DFT results

HSE06 gives Ru3Pt2NiAl2 (space group P4/mmm, no. 123) (shear strain of +3.6% between the [001] and [110] directions) a computed energy band gap of 0.00 eV.
HSE06+D3(BJ) predicts that C6H3I2NSe3 (space group P-1, no. 2) has a computed energy band gap of 0.66 eV.
r²SCAN gives Au2Ga2S3Te (space group C2, no. 5) a computed energy band gap of 1.15 eV.
AM05 gives MgZn2InGaO6 (space group Pm, no. 6) (under biaxial strain of +1% in the (001) plane) a computed energy band gap of 1.08 eV.
HSE06 gives AuSnSb (space group P4/nmm, no. 129) a computed energy band gap of 0.00 eV.
DD-r2SCANH gives AsSeI (space group C2/m, no. 12) a computed energy band gap of 1.48 eV.
LDA predicts that sodium metathioantimonite (space group C2/m, no. 12) (+3% equibiaxial strain in (001), other strain components zero) has a computed energy band gap of 0.36 eV. When NaSbS2 (C2/c) is measured, the optical gap is 1.73 eV (at room temperature, by diffuse reflectance, on a powder).
HSE06+D3(BJ) predicts that C12H4Cl4S4 (space group P21/c) has a computed energy band gap of 3.18 eV.
HSE06 predicts that Li3YAs2 (space group P-3m1, no. 164) (at the lattice parameters of Li3AcAs2) has a computed energy band gap of 0.94 eV.
OFR2 gives NiRuAl3 (space group Cmcm, no. 63) a computed energy band gap of 0.00 eV.
HSE06 gives NaCdI3 (space group R-3, no. 148) (+2% equibiaxial strain in (0001), other strain components zero) a computed energy band gap of 3.19 eV.
B3PW91 gives NiPt3O8 (space group P-3m1) (+2.25% biaxial strain in the (0001) plane) a computed energy band gap of 2.17 eV.
HISS gives AsSeF (space group P2_1, no. 4) a computed energy band gap of 2.52 eV.
TM gives HfTi5Fe4Cu2 (space group I4/mmm, no. 139) a computed energy band gap of 0.00 eV.
r²SCAN predicts that Ti5Co7 (space group P-3m1) (remark: doubtful) has a computed energy band gap of 0.00 eV.
HLE16 predicts that Al2TeO6 (space group P-31m) has a computed energy band gap of 1.78 eV.
HSE06 predicts that Ti2FeIr2PdZnGa (space group I212121) (-2.4% uniaxial strain along [100]) has a computed energy band gap of 0.00 eV.
evGW0@PBEsol gives Cs2TaOCl5 (space group I4mm) a computed energy band gap of 6.12 eV.
rev-vdW-DF2 predicts that CdI2-type vanadium(IV) telluride (NSP calculation) has a computed energy band gap of 0.00 eV.
HSE06 gives Ta3Nb (space group Cmcm, no. 63) (shear strain of +3.38% between the [001] and [100] directions) a computed energy band gap of 0.00 eV.
PBEsol gives CdPb3S3Se (space group Pmmm, no. 47) (at the lattice parameters of MgPb3S3Se) a computed energy band gap of 0.00 eV.
HSE06 gives A15 Ti3Ir (space group Pm-3n, no. 223) (uniaxial ε_[110] = +2.25%, ε⊥ = 0) a computed energy band gap of 0.00 eV. As measured, unstrained Ti3Ir (A15, Pm-3n) has a band gap of 0 eV (a metal, no gap).
LDA gives Cd2Hg3S2Te3 (space group Imm2, no. 44) (at p = 3 GPa) a computed energy band gap of 0.00 eV.
optB88-vdW gives Co4CuAg (space group P4/mmm, no. 123) a computed energy band gap of 0.00 eV.
LDA gives Ni2AgS4 (space group P2/m) (at 6 GPa) a computed energy band gap of 0.00 eV.
PBEsol predicts that InAlS3 (space group R3c) (+2% biaxial strain in the (0001) plane) has a computed energy band gap of 1.37 eV.
PBEsol predicts that GaAl3BAs5 (space group R3m) has a computed energy band gap of 0.22 eV.
PBEsol predicts that InAlB2N4 (space group I-42m, no. 121) has a computed energy band gap of 2.69 eV.
HSE06 gives Ta3Co5 (space group Cmmm, no. 65) (at p = 16 GPa) a computed energy band gap of 0.00 eV.
GW (G₀W₀@r2SCAN) predicts that Cd5ZnSSe5 (space group P3m1, no. 156) has a computed energy band gap of 1.59 eV.
HSE06 gives Pb6IrO (space group P-31m) a computed energy band gap of 0.00 eV.
r2SCAN0 gives AlGaS3 (space group R3m, no. 160) a computed energy band gap of 2.37 eV.